Compound	Symmetry	Case	observed	Method	Remark	Result
cassiterite (stannic oxide)	-	initial structure: Imma	shear modulus 101.7 GPa, Young's modulus 263 GPa (298 K), C11 262 GPa (single crystal, ultrasonic pulse superposition), C12 177.2 GPa (cassiterite (rutile structure), 298 K), C13 155.5 GPa (single crystal), C33 449.6 GPa (single crystal)	rigid-ion Morse (force field)	-	G_Hill 116.7 GPa; VRH-averaged elastic modulus E 296.1 GPa; c11 302.2 GPa; c12 188.1 GPa; c13 131.4 GPa; c33 421.6 GPa
perovskite VSrO₃	-	P = 12 GPa	VSrO3 (Pm-3m) at ambient pressure: shear modulus 90 GPa, Young's modulus 224 GPa	r2SCAN meta-GGA	doubtful	G_Hill 139.7 GPa; VRH-averaged elastic modulus E 347.5 GPa; c11 411.7 GPa; c12 133.5 GPa; c44 140.0 GPa; maximum atom-resolved spin moment 0.932 μ_B
hexagonal AgMgP	P6̄2m, no. 189	-	-	DFT-LDA	-	G_Hill 30.17 GPa; VRH-averaged elastic modulus E 82.02 GPa; c11 162.9 GPa; c12 84.10 GPa; c13 58.33 GPa; c33 150.9 GPa
rhombohedral ordered AlP₀.₅As₀.₅	R3m, no. 160	-	-	PBE+D4	-	G_Hill 45.15 GPa; VRH-averaged elastic modulus E 114.0 GPa; c11 149.0 GPa; c12 50.01 GPa; c13 40.48 GPa
tetragonal AuCs₂PCl₆	P4/mmm, no. 123	-	-	DFT (PBEsol)	-	G_Hill 14.50 GPa; VRH-averaged elastic modulus E 37.68 GPa; c11 78.97 GPa; c12 31.55 GPa; c13 14.90 GPa; c33 33.60 GPa
cubic Mn₂LaCaO₆	Fm3̄m, no. 225	-	-	MACE-MPA-0 (machine-learned potential)	-	G_Hill 94.88 GPa; VRH-averaged elastic modulus E 242.0 GPa; c11 299.5 GPa; c12 119.8 GPa; c44 98.39 GPa; Poisson's ratio (Voigt–Reuss–Hill average) 0.276
hexagonal InBi (indium bismuthide)	P6₃mc, no. 186	-	-	MACE-MPA-0 (machine-learned potential)	-	G_Hill 12.23 GPa; VRH-averaged elastic modulus E 32.67 GPa; c11 50.10 GPa; c12 26.66 GPa; c13 23.07 GPa; c33 52.61 GPa
SnS	Pnma	-	shear modulus 23.11 GPa (polycrystal, 97% dense, ultrasonic speeds), Young's modulus 39.6 GPa (ultrasonic pulse echo), Poisson's ratio 0.37 (ultrasonic pulse echo), longitudinal speed of sound 3715 m/s (ultrasonic pulse echo), transverse speed of sound 1.701 km/s (ultrasonic pulse echo)	DFT (PBEsol)	-	G_Hill 24.61 GPa; VRH-averaged elastic modulus E 60.86 GPa; Poisson's ratio (Voigt–Reuss–Hill average) 0.236; polycrystalline longitudinal sound velocity 3.656 km s⁻¹; polycrystalline shear wave velocity 2.149 km s⁻¹
cubic Fe₄C	Pm3̄m, no. 221	-	-	PET-OMat-S (machine-learned potential)	-	G_Hill 47.19 GPa; VRH-averaged elastic modulus E 131.3 GPa; c11 314.1 GPa; c12 143.6 GPa; c44 31.06 GPa; Poisson's ratio (Voigt–Reuss–Hill average) 0.391
tetragonal Al₁₀CoTi₅	P4mm, no. 99	-	-	PET-OMat-S (machine-learned potential)	-	G_Hill 71.84 GPa; VRH-averaged elastic modulus E 177.2 GPa; c11 180.7 GPa; c12 76.52 GPa; c13 72.78 GPa; c33 189.9 GPa
orthorhombic AgNi₄Pt₂Fe₅	Pmm2, no. 25	-	-	MACE-MPA-0 (machine-learned potential)	-	G_Hill 77.69 GPa; VRH-averaged elastic modulus E 204.1 GPa; Poisson's ratio (Voigt–Reuss–Hill average) 0.314; polycrystalline longitudinal sound velocity 5.124 km s⁻¹; polycrystalline shear wave velocity 2.671 km s⁻¹; Debye temperature Θ_D from the average sound velocity 379.8 K
monoclinic Fe₃Mn	C2/m, no. 12	-	-	PET-OMat-S (machine-learned potential)	-	G_Hill 64.13 GPa; VRH-averaged elastic modulus E 148.5 GPa; Poisson's ratio (Voigt–Reuss–Hill average) 0.158; polycrystalline longitudinal sound velocity 4.336 km s⁻¹; polycrystalline shear wave velocity 2.764 km s⁻¹; Debye temperature Θ_D from the average sound velocity 406.7 K